Computed values

compound & symmetry & method & remark & result & experiment \\
\hline
NaP3 & R-3m & r2SCAN & doubtful: it relaxed to a cell whose proportions differ from the given one's by over 8% & formation energy from the elements 0.18 eV/atom & - \\
LaPb$_3$ & Pm$\bar{3}$m, no. 221 & PBEsol & - & lattice parameter a 4.881 Å; ρ$_{calc}$ 10.86 g/cm3; average nearest-neighbor distance 3.451 Å; shortest Pb–neighbor distance in the first coordination shell 3.451 Å; maximum first-shell bond length around lead 3.451 Å & a = 4.905 Å \\